Simulation summary

| compound | symmetry | case | measured | theory | remark | result |
|---|---|---|---|---|---|---|
| PtHfSi | No. 216 | - | - | GW (G₀W₀@PBE) | - | calculated energy gap 1.7 eV |
| cesium potassium antimonide (CsK₂Sb) | No. 225 | at 3 GPa | CsK2Sb (cubic, AlCu2Mn type, Fm-3m): band gap = 1.0 eV (p-type) | HSE06 hybrid DFT | - | calculated energy gap 2.0 eV |
| gallium arsenide (GaAs) | - | -1.5% uniaxial strain along [001] | unstrained GaAs (sphalerite, F-43m): band gap = 1.43 eV (at Γ) | GLLB-SC | - | calculated energy gap 0.8 eV |
| α-Zr₂N₂S | - | -1% biaxial strain in the (0001) plane | - | DFT (PBEsol) | - | hole conductivity effective mass (directional harmonic mean) 0.407 m_e; Voigt–Reuss–Hill shear modulus 86.05 GPa; aggregate Young's modulus Y (VRH) 222.8 GPa; second-order elastic constant C11 306.3 GPa; second-order elastic constant C12 163.9 GPa |
| fluorite-type Ga₂Au | - | at 10 GPa | - | MACE-MPA-0 (machine-learned potential) | without LO-TO splitting | maximum zone-center phonon frequency (no LO-TO splitting) 171 cm-1 |
| Nb₃TaP₄ | No. 5 | - | - | DFT (PBEsol) | - | mean atomic volume 16 Å^3/atom |
| cubic barium stannate | No. 221 | at 5 GPa | BaSnO3 (Pm-3m) at ambient pressure: volume = 13.87 Å³/atom (diffraction) | PET-OMAD-S (machine-learned potential) | - | mean atomic volume 14 Å^3/atom |
| cubic zirconium nitride | - | at 4 GPa | ZrN (Fm-3m) at ambient pressure: volume = 11.99 Å³/atom (diffraction) | optB88-vdW | - | mean atomic volume 12 Å^3/atom |
| TiMoN | I41md | - | - | r2SCAN meta-GGA | - | incompressibility 227 GPa |
| IrCu | No. 123 | - | - | PET-OMAD-S (machine-learned potential) | - | polycrystalline shear wave velocity 2.224 km/s; Debye temperature from elastic constants 317.5 K |
| hcp rhenium | - | at 8 GPa | Re (P63/mmc) at ambient pressure: volume = 14.71 Å³/atom (diffraction) | EAM (force field) | - | mean atomic volume 14 Å^3/atom |
| CaC2-type barium peroxide | - | - | - | DFT (PBEsol) | - | hole conductivity effective mass (directional harmonic mean) 2.676 m_e |